With DFT-LDA, we obtain for a 2D slab of Bi2Sb4Se6Te3 (C2/m) (2-layer) an ionization potential of 5.31 eV. As measured, SnO (P4/nmm) has an electron affinity of 3.8 eV (printed film about 4 nm thick, UPS). Calculations on a 2D slab of SnO (tin monoxide) (Pmn2_1) (number of layers: 1) with PBE+D3(BJ) yield an electron affinity of 2.82 eV. Calculations on the (010) surface of HfTiO4 (hafnium titanate) (P2_12_12) (5.1 Å thick film) with rVV10 yield an electron affinity of 3.98 eV. With GGA-PBEsol, we obtain for a neutral Ni vacancy in Fe2PtNi (Cmmm) (32-atom cell) a density of states within about 0.4 eV of the Fermi level of 0.826 states/eV per atom, a spin polarisation near the Fermi level of -37.88 %, a net spin moment of the cell of 50.97 μB and a largest spin moment on one atom of 2.761 μB. With GGA-PBEsol, we obtain for the V_Si (q = 0) defect in GeO4Si (P2_1) (cell size N_atoms = 24) a net spin moment of the cell of 4 μB and a largest spin moment on one atom of 0.595 μB. Calculations on a neutral Ti interstitial in δ′-Ti2N (I41/amd) (30-atom cell) with WC yield a density of states within about 0.4 eV of the Fermi level of 0.549 states/eV per atom. With GGA-PBEsol, we obtain for the (001) surface of IrO2 (P42/mnm) (4.7 Å film) a mean distance to the nearest neighbour of 1.905 Å, a distance between the film's outermost nuclei of 3.094 Å and a shortest distance between two atoms of 1.880 Å. With GGA-PBEsol, we obtain for a sheet of SnPtSe4 an ionization potential of 5.44 eV. With rev-vdW-DF2, we obtain for a 2D slab of HfSSe (P2/m) (number of layers: 1) a mean electron effective mass of 0.32 electron masses. Calculations on the Ta_Zr (q = 0) defect in HfSi4Ta2Zr (Pmm2) (supercell size: 32 atoms, reference: pure elements) with r²SCAN yield a formation energy of 0.27 eV. Calculations on the (11-20) surface of BaPbS2 (R-3m) (8.7 Å thick film) with GGA-PBEsol yield an electron affinity of 2.07 eV. With MACE-MPA-0 (machine-learned potential), we obtain for Co4Fe3Ni5 (Pmm2) a bulk modulus of 186 GPa. Calculations on the (001) surface of scheelite-type yttrium arsenate (8.4 Å thick film) with GGA-PBEsol yield a surface energy of 0.84 J/m². Calculations on Cd2PCl (R3m) with r²SCAN yield a volume of 28.0 Å³ per atom. Calculations on the C_N defect in In2NP (P3m1) (1 out of 9) with revPBE+D3(BJ) (remark: doubtful) yield a net spin moment of the cell of 0.000 μB and a largest spin moment on one atom of 0.000 μB. With r²SCAN, we obtain for Bi substituting for Zr in Ba2ZrSnO6 (P4/mmm) (1 in 4) a lattice constant a of 4.204 Å, a lattice constant c of 8.357 Å, a mean distance from the doped site to its 6 nearest neighbours of 2.177 Å and a change in volume per atom of 1.744 %. Experimentally, Bi2GeTe4 (R-3m) has a volume of 29.61 Å³/atom (diffraction). Calculations on Bi2GeTe4 (R3m) with DFT-LDA yield a volume of 31.3 Å³ per atom. Calculations on InGaAl3As5 (Imm2) with PET-OMAD-S (machine-learned potential) yield a volume of 23.9 Å³ per atom. Calculations on the (010) surface of MoW (Cmmm) (4.5 Å thick film) with GGA-PBE yield a density of states within about 0.2 eV of the Fermi level of 0.934 states/eV per atom. Calculations on the (100) surface of Sc4AlN5 (C2/m) (4.5 Å film) with GGA-PBE yield a surface energy of 3.35 J/m². With optB88-vdW, we obtain for the (010) surface of monoclinic zirconia (P2_1/c) (10.5 Å thick film) an ionization potential of 3.99 eV. With GGA-PBEsol, we obtain for the Ge_Mg (q = 0) defect in MgGeN2 (magnesium germanium nitride) (P3m1) ((0001) biaxial strain ε = +1.6% (indexed on the ordered crystal's axes), 36 atoms per cell, elemental reference states) a formation energy of 1.61 eV. With GGA-PBE, we obtain for the (010) surface of AsMoP (Cmc2_1) (11.6 Å thick film) a work function of 4.74 eV. With r²SCAN, we obtain for the V_Al (q = 0) defect (site 2 of 3) in Al3InO6 (R3) (cell size N_atoms = 40) a net spin moment of the cell of 3 μB and a largest spin moment on one atom of 0.526 μB. Calculations on a sheet of TiMo3Te8 (Pm) (2 layers) with DFT-LDA (remark: doubtful) yield a work function of 5.10 eV. Calculations on the O_i (q = 0) defect in Ag2BiO3 (Pc) (supercell size: 24 atoms, reference: pure elements) with revTPSS (remark: doubtful: it includes the strain energy of another functional's geometry) yield a formation energy of 0.89 eV. Calculations on the (001) surface of rock-salt sodium hydride (7.2 Å thick film) with GGA-PBEsol yield an electron affinity of 0.95 eV. With GGA-PBE, we obtain for a neutral Ge vacancy (site 7 of 11) in Ge11Si (P1) (24-atom cell, Si-rich) (remark: doubtful) a formation energy of 2.19 eV. Calculations on the Ge_In defect in epsilon-indium sulfide (1 out of 12) with PW91 (remark: doubtful: the moment doesn't fit the electron count, so bands are partly filled on this k-mesh) yield a net spin moment of the cell of 0.875 μB and a largest spin moment on one atom of 0.158 μB. Calculations on the (110) surface of AlCrMo (I4mm) (10.8 Å thick film) with GGA-PBE (remark: doubtful) yield a work function of 4.81 eV. With r²SCAN, we obtain for the V_B (q = 0) defect in BN2Na3 (P2_1/c) (cell size N_atoms = 24) (remark: doubtful) a largest spin moment on one atom of 0.568 μB. With GGA-PBE, we obtain for the (11-20) surface of CdSeTeZn (P3m1) (6.5 Å thick film) a mean distance to the nearest neighbour of 2.558 Å, a distance between the film's outermost nuclei of 5.048 Å and a shortest distance between two atoms of 2.433 Å.